Relaxed structures from a DFT study of Pd on Bi's site in Bi2Se3 (R-3m)

They can include metastable forms and reference structures, such as a clean host or a free molecule. Learned potentials proposed many of the starting structures, and made any amorphous part.

A periodic cell (Bi19PdSe30, charge -1, net moment 2 μB), relaxed in HSE06:
50
Lattice="-10.3616 3.5894 0 -4.1447 -4.7858 -9.76 -6.217 -5.9823 9.76" pbc="T T T"
Bi -12.438 -2.403 -7.835
Bi -8.299 -2.397 -7.836
Se -14.53 -3.605 -6.326
Se -10.355 -3.595 -6.32
Se -6.249 -3.598 -6.318
Se -12.435 0.015 -6.315
Se -16.593 -4.799 -3.433
Se -12.464 -4.801 -3.428
Se -8.301 -4.804 -3.425
Se -14.525 -1.216 -3.443
Se -10.341 -1.229 -3.401
Se -6.233 -1.214 -3.43
Bi -18.686 -5.996 -1.899
Bi -14.536 -5.952 -1.882
Bi -10.38 -5.991 -1.901
Bi -6.223 -5.991 -1.901
Bi -12.442 -2.403 -1.886
Bi -8.269 -2.409 -1.876
Bi -4.155 -2.4 -1.916
Bi -10.401 1.176 -1.869
Se -16.603 -7.195 -0.009
Se -12.444 -7.198 -0.01
Se -8.312 -7.198 -0.006
Se -10.372 -3.594 -0.018
Se -8.301 -0.001 -0.016
Se -4.159 -0.001 -0.008
Se -6.106 -3.657 0.068
Se -14.511 -3.482 0.059
Se -12.543 -0.066 0.061
Pd -14.513 -1.201 1.666
Bi -10.377 -8.371 1.945
Bi -8.225 -4.808 1.93
Bi -16.556 -4.724 1.923
Bi -12.445 -4.73 1.919
Bi -6.191 -1.273 1.914
Bi -2.127 -1.267 1.908
Bi -10.425 -1.232 1.913
Se -6.013 -5.87 3.241
Se -4.151 -2.634 3.226
Se -12.645 -2.277 3.22
Se -14.503 -5.951 3.442
Se -8.288 -2.418 3.442
Se -10.349 -5.962 3.454
Se -8.294 -7.197 6.317
Se -14.564 -3.621 6.335
Se -10.391 -3.556 6.332
Se -6.236 -3.598 6.317
Bi -8.316 -4.774 7.848
Bi -12.473 -4.775 7.867
Se -6.226 -5.981 9.752

A periodic cell (Bi19PdSe30, charge +1), relaxed in DD-RSH-CAM:
50
Lattice="-10.3616 3.5894 0 -4.1447 -4.7858 -9.76 -6.217 -5.9823 9.76" pbc="T T T"
Bi -12.407 -2.389 -7.783
Bi -8.284 -2.411 -7.802
Se -14.512 -3.58 -6.289
Se -10.341 -3.614 -6.272
Se -6.234 -3.609 -6.269
Se -12.409 0.037 -6.258
Se -16.603 -4.808 -3.454
Se -14.506 -1.218 -3.46
Se -12.465 -4.797 -3.433
Se -8.298 -4.8 -3.437
Se -10.309 -1.225 -3.428
Se -6.231 -1.184 -3.44
Bi -18.668 -5.964 -1.886
Bi -14.531 -5.992 -1.922
Bi -10.374 -5.992 -1.879
Bi -6.234 -5.993 -1.928
Bi -12.444 -2.41 -1.915
Bi -8.305 -2.387 -1.916
Bi -4.146 -2.382 -1.943
Bi -10.356 1.227 -1.902
Se -16.59 -7.163 0.028
Se -12.444 -7.169 0.02
Se -8.3 -7.202 0.008
Se -10.342 -3.582 0.014
Se -8.306 -0.011 0.025
Se -4.162 -0.007 -0.002
Se -0.028 -0.004 0.016
Se -6.005 -3.705 0.132
Se -12.637 -0.106 0.141
Se -14.49 -3.356 0.157
Pd -14.501 -1.189 1.581
Bi -16.543 -4.772 1.926
Bi -12.447 -4.771 1.92
Bi -8.259 -4.771 1.925
Bi -10.398 -1.192 1.92
Bi -6.217 -1.248 1.913
Bi -2.071 -1.239 1.916
Bi -10.361 -8.36 1.995
Se -4.151 -2.794 3.146
Se -5.859 -5.773 3.15
Se -12.791 -2.193 3.151
Se -14.49 -5.964 3.471
Se -10.333 -5.94 3.506
Se -8.309 -2.402 3.464
Se -8.257 -7.169 6.299
Se -14.572 -3.638 6.334
Se -6.233 -3.59 6.331
Se -10.41 -3.534 6.319
Bi -12.455 -4.789 7.896
Bi -8.288 -4.769 7.873

A periodic cell (Bi19PdSe30, net moment 1 μB), relaxed in DD-RSH-CAM:
50
Lattice="-10.3616 3.5894 0 -4.1447 -4.7858 -9.76 -6.217 -5.9823 9.76" pbc="T T T"
Bi -12.437 -2.391 -7.82
Bi -8.296 -2.406 -7.821
Se -14.528 -3.591 -6.299
Se -10.359 -3.59 -6.29
Se -6.235 -3.591 -6.285
Se -12.413 0.038 -6.3
Se -16.608 -4.804 -3.46
Se -12.462 -4.806 -3.455
Se -14.501 -1.223 -3.46
Se -8.299 -4.799 -3.439
Se -10.307 -1.241 -3.411
Se -6.241 -1.218 -3.44
Bi -18.691 -5.974 -1.896
Bi -14.541 -5.967 -1.91
Bi -10.384 -5.995 -1.908
Bi -6.225 -6.007 -1.924
Bi -12.453 -2.43 -1.901
Bi -8.3 -2.401 -1.901
Bi -4.153 -2.402 -1.927
Bi -10.355 1.213 -1.885
Se -16.598 -7.181 0.001
Se -12.449 -7.186 -0.005
Se -8.303 -7.198 -0.01
Se -14.497 -3.563 -0.004
Se -10.352 -3.601 0.006
Se -8.33 -0.01 0.014
Se -4.172 -0.011 -0.009
Se -0.017 -0.001 -0.009
Se -6.006 -3.716 0.154
Se -12.657 -0.129 0.158
Pd -14.508 -1.175 1.625
Bi -12.46 -4.754 1.896
Bi -8.24 -4.777 1.926
Bi -16.538 -4.749 1.896
Bi -10.419 -1.205 1.916
Bi -6.196 -1.247 1.948
Bi -2.117 -1.24 1.942
Bi -10.368 -8.359 1.96
Se -5.874 -5.792 3.159
Se -12.781 -2.217 3.158
Se -4.152 -2.585 3.29
Se -14.503 -5.964 3.452
Se -10.347 -5.955 3.474
Se -8.309 -2.411 3.472
Se -8.282 -7.203 6.307
Se -14.586 -3.639 6.326
Se -10.421 -3.606 6.297
Se -6.25 -3.602 6.306
Bi -8.321 -4.781 7.84
Bi -12.453 -4.796 7.872

A periodic cell (Bi19PdSe30, charge -1), relaxed in DD-RSH-CAM:
50
Lattice="-10.3616 3.5894 0 -4.1447 -4.7858 -9.76 -6.217 -5.9823 9.76" pbc="T T T"
Bi -12.466 -2.384 -7.853
Bi -8.3 -2.382 -7.841
Se -14.532 -3.593 -6.294
Se -10.378 -3.538 -6.317
Se -6.208 -3.541 -6.313
Se -12.415 0.065 -6.347
Se -16.629 -4.79 -3.463
Se -12.441 -4.804 -3.475
Se -14.483 -1.228 -3.451
Se -8.295 -4.762 -3.413
Se -6.248 -1.255 -3.411
Se -10.288 -1.246 -3.362
Bi -14.546 -5.981 -1.952
Bi -18.711 -5.987 -1.897
Bi -10.398 -5.994 -1.928
Bi -6.216 -6 -1.92
Bi -12.445 -2.43 -1.885
Bi -8.281 -2.416 -1.852
Bi -4.149 -2.427 -1.902
Bi -10.338 1.206 -1.854
Se -14.5 -3.76 -0.151
Se -16.595 -7.192 -0.026
Se -12.455 -7.198 -0.045
Se -8.285 -7.181 -0.033
Se -10.363 -3.614 0.009
Se -8.34 0.004 0.039
Se -4.173 -0.019 -0.007
Se -5.976 -3.723 0.178
Se -12.678 -0.157 0.176
Pd -14.509 -1.219 1.595
Bi -10.37 -8.341 1.913
Bi -8.2 -4.765 1.923
Bi -16.537 -4.737 1.869
Bi -12.462 -4.75 1.877
Bi -10.431 -1.203 1.917
Bi -6.146 -1.244 2.035
Bi -2.179 -1.236 2.026
Se -5.854 -5.807 3.124
Se -12.799 -2.24 3.112
Se -14.511 -5.956 3.431
Se -10.345 -5.955 3.433
Se -8.309 -2.416 3.49
Se -4.149 -2.183 3.617
Se -10.433 -3.755 6.242
Se -8.284 -7.243 6.331
Se -14.584 -3.645 6.336
Se -6.258 -3.61 6.291
Bi -8.342 -4.802 7.812
Bi -12.444 -4.813 7.861
Se -6.234 -5.976 9.74

A periodic cell (Bi19PdSe30, charge -2, net moment 1 μB), relaxed in DD-RSH-CAM:
50
Lattice="-10.3616 3.5894 0 -4.1447 -4.7858 -9.76 -6.217 -5.9823 9.76" pbc="T T T"
Bi -12.469 -2.391 -7.872
Bi -8.305 -2.369 -7.864
Se -14.539 -3.598 -6.309
Se -10.376 -3.538 -6.33
Se -6.221 -3.54 -6.337
Se -12.443 0.041 -6.338
Se -16.619 -4.78 -3.48
Se -12.438 -4.792 -3.482
Se -14.508 -1.22 -3.463
Se -8.298 -4.772 -3.434
Se -6.239 -1.261 -3.436
Se -10.314 -1.239 -3.39
Bi -18.704 -6.002 -1.917
Bi -10.395 -5.989 -1.939
Bi -6.214 -5.988 -1.913
Bi -14.545 -5.95 -1.939
Bi -12.43 -2.399 -1.887
Bi -4.147 -2.425 -1.901
Bi -8.245 -2.431 -1.838
Bi -10.392 1.161 -1.843
Se -16.599 -7.205 -0.051
Se -12.457 -7.207 -0.062
Se -14.513 -3.724 -0.131
Se -8.296 -7.183 -0.037
Se -10.382 -3.606 -0.02
Se -8.307 0.012 0.002
Se -4.163 -0.005 -0.017
Se -6.078 -3.668 0.099
Se -12.566 -0.097 0.089
Pd -14.5 -1.213 1.697
Bi -10.374 -8.344 1.897
Bi -8.188 -4.794 1.936
Bi -16.563 -4.71 1.905
Bi -12.438 -4.719 1.914
Bi -10.439 -1.236 1.921
Bi -6.151 -1.244 1.99
Bi -2.176 -1.239 1.977
Se -6.01 -5.888 3.243
Se -12.628 -2.307 3.242
Se -10.356 -5.973 3.437
Se -14.512 -5.947 3.443
Se -8.273 -2.418 3.479
Se -4.147 -2.233 3.545
Se -10.408 -3.723 6.23
Se -8.295 -7.249 6.301
Se -14.581 -3.635 6.314
Se -6.245 -3.608 6.27
Bi -12.453 -4.793 7.825
Bi -8.351 -4.8 7.788
Se -6.223 -5.972 9.728

A periodic cell (Bi19PdSe30, charge -3), relaxed in DD-RSH-CAM with forces of up to 0.10 eV/Å left:
50
Lattice="-10.3616 3.5894 0 -4.1447 -4.7858 -9.76 -6.217 -5.9823 9.76" pbc="T T T"
Bi -12.451 -2.364 -7.879
Bi -8.292 -2.353 -7.869
Se -6.245 -3.56 -6.361
Se -10.369 -3.546 -6.36
Se -14.522 -3.578 -6.339
Se -12.484 -0.006 -6.35
Se -16.601 -4.771 -3.473
Se -12.422 -4.797 -3.475
Se -14.543 -1.176 -3.474
Se -10.365 -1.161 -3.46
Se -8.331 -4.759 -3.447
Se -6.224 -1.21 -3.434
Bi -18.67 -5.986 -1.926
Bi -14.524 -5.976 -1.948
Bi -10.368 -5.952 -1.916
Bi -6.213 -5.952 -1.907
Bi -12.423 -2.362 -1.934
Bi -8.253 -2.394 -1.854
Bi -4.165 -2.397 -1.893
Bi -10.424 1.165 -1.877
Se -14.503 -3.583 -0.207
Se -6.257 -3.574 -0.05
Se -12.407 0.002 -0.065
Se -8.29 0.033 -0.06
Se -16.585 -7.159 -0.046
Se -12.468 -7.167 -0.047
Se -8.28 -7.154 -0.001
Se -10.404 -3.566 -0.031
Se -4.152 0.021 -0.017
Bi -10.362 -8.354 1.902
Bi -6.152 -1.263 1.94
Bi -2.175 -1.261 1.924
Bi -10.425 -1.212 1.921
Bi -8.213 -4.816 1.982
Bi -16.487 -4.584 1.998
Bi -12.512 -4.594 1.986
Pd -14.573 -2.538 2.083
Se -10.363 -5.967 3.414
Se -8.276 -2.376 3.449
Se -4.147 -2.363 3.385
Se -14.496 -5.965 3.482
Se -12.393 -2.312 3.486
Se -6.271 -5.933 3.581
Se -8.334 -7.198 6.319
Se -14.499 -3.554 6.28
Se -10.359 -3.621 6.274
Se -6.233 -3.577 6.293
Bi -8.31 -4.763 7.836
Bi -12.488 -4.745 7.833
Se -6.209 -5.951 9.716

A periodic cell (Bi19PdSe30, charge -2, net moment 1 μB), relaxed in DD-RSH-CAM:
50
Lattice="-10.3616 3.5894 0 -4.1447 -4.7858 -9.76 -6.217 -5.9823 9.76" pbc="T T T"
Bi -12.469 -2.396 -7.868
Bi -8.305 -2.378 -7.855
Se -14.535 -3.597 -6.307
Se -10.378 -3.552 -6.324
Se -6.227 -3.56 -6.324
Se -12.437 0.032 -6.336
Se -16.619 -4.789 -3.469
Se -12.437 -4.801 -3.468
Se -14.512 -1.219 -3.46
Se -8.308 -4.782 -3.434
Se -6.241 -1.253 -3.434
Se -10.326 -1.237 -3.383
Bi -18.71 -6.011 -1.919
Bi -10.381 -5.989 -1.928
Bi -6.205 -6.001 -1.897
Bi -14.544 -5.937 -1.916
Bi -12.439 -2.414 -1.876
Bi -4.145 -2.417 -1.913
Bi -8.24 -2.447 -1.828
Bi -10.406 1.133 -1.834
Se -14.526 -3.682 -0.108
Se -16.595 -7.196 -0.035
Se -12.462 -7.198 -0.037
Se -8.295 -7.182 -0.015
Se -10.386 -3.609 -0.01
Se -8.298 0.012 -0.007
Se -4.159 -0.001 -0.015
Se -6.098 -3.669 0.094
Se -12.568 -0.098 0.085
Pd -14.485 -1.187 1.767
Bi -10.378 -8.359 1.903
Bi -8.184 -4.806 1.946
Bi -16.551 -4.709 1.927
Bi -12.439 -4.716 1.949
Bi -10.429 -1.236 1.941
Bi -6.162 -1.247 1.98
Bi -2.171 -1.242 1.964
Se -6.008 -5.884 3.27
Se -12.593 -2.303 3.287
Se -10.365 -5.969 3.447
Se -14.511 -5.954 3.463
Se -8.279 -2.411 3.482
Se -4.152 -2.301 3.49
Se -10.401 -3.686 6.25
Se -8.298 -7.236 6.308
Se -14.584 -3.631 6.321
Se -6.243 -3.605 6.277
Bi -12.465 -4.788 7.831
Bi -8.353 -4.784 7.804
Se -6.223 -5.969 9.744

A periodic cell (Bi19PdSe30, charge -1, net moment 2 μB), relaxed in DD-RSH-CAM:
50
Lattice="-10.3616 3.5894 0 -4.1447 -4.7858 -9.76 -6.217 -5.9823 9.76" pbc="T T T"
Bi -12.439 -2.403 -7.829
Bi -8.299 -2.397 -7.83
Se -14.53 -3.604 -6.308
Se -10.355 -3.594 -6.304
Se -6.248 -3.598 -6.303
Se -12.435 0.017 -6.299
Se -16.594 -4.8 -3.451
Se -14.525 -1.218 -3.46
Se -12.464 -4.802 -3.446
Se -8.302 -4.803 -3.441
Se -10.344 -1.229 -3.421
Se -6.234 -1.214 -3.447
Bi -18.685 -5.994 -1.905
Bi -14.536 -5.959 -1.893
Bi -10.379 -5.991 -1.907
Bi -6.223 -5.992 -1.908
Bi -12.443 -2.404 -1.893
Bi -8.274 -2.406 -1.885
Bi -4.154 -2.4 -1.923
Bi -10.396 1.18 -1.879
Se -16.602 -7.194 -0.009
Se -12.445 -7.197 -0.011
Se -8.312 -7.197 -0.005
Se -10.371 -3.593 -0.018
Se -8.302 -0.001 -0.017
Se -4.159 -0.001 -0.008
Se -6.114 -3.652 0.062
Se -14.511 -3.489 0.053
Se -12.538 -0.062 0.055
Pd -14.512 -1.201 1.678
Bi -8.224 -4.808 1.937
Bi -16.556 -4.723 1.93
Bi -12.445 -4.729 1.926
Bi -6.189 -1.272 1.921
Bi -2.128 -1.267 1.914
Bi -10.425 -1.233 1.921
Bi -10.377 -8.371 1.95
Se -12.635 -2.283 3.247
Se -6.022 -5.875 3.266
Se -4.151 -2.622 3.253
Se -10.35 -5.961 3.47
Se -14.502 -5.95 3.46
Se -8.288 -2.417 3.46
Se -8.294 -7.197 6.299
Se -14.561 -3.62 6.317
Se -10.391 -3.561 6.313
Se -6.236 -3.599 6.301
Bi -8.315 -4.776 7.842
Bi -12.472 -4.776 7.861
Se -6.226 -5.982 9.752
